With r²SCAN, we obtain for Pb3SSeTe [P3m1, #156] a computed largest Eg near the Fermi energy of 0.812 eV and a computed HOMO-LUMO gap of 0.812 eV.
Calculations on the (11-20) AlScN2 surface [P3m1, #156] (10.0 Å thick film) with GGA-PBE yield an electron affinity (EA) of 2.09 eV.
Calculations on monoclinic GeAs [C2/m, #12] with r2SCAN+D3(BJ) yield an average spacing between adjacent layers of 6.698 Å.
Calculations on TiO2 [Pnma, #62] with GGA-PBEsol yield an average volume per atom of 16.5 Å^3/atom. Experiment gives TiO2 (P42/mnm) a volume of 10.41 Å³/atom (diffraction).
With PET-OMat-S (machine-learned potential), we obtain for B substituting for Zn (site 2 of 4) in MgZn4SSe4 [R3m] (1 in 12) a substitution energy of 3.42 eV.
With PBE+D3(BJ), we obtain for a sheet of β-GaS [P63/mmc] (1 layer) a conduction-band effective mass of 0.53 m_e.
Calculations on the neutral point defect v_{C} (3-fold site) in WSiC2 [P63mc, #186] (calculated in a cell of 32 atoms) with GGA-PBE yield a N(E) within ~0.4 eV of EF of 0.424 states/eV per atom.
Calculations on the (100) SnSi2CGe2 surface [Imm2, #44] (7.7 Å thick film) with GGA-PBEsol (remark: doubtful) yield a N(E) within ~0.2 eV of EF of 0.232 states/eV per atom.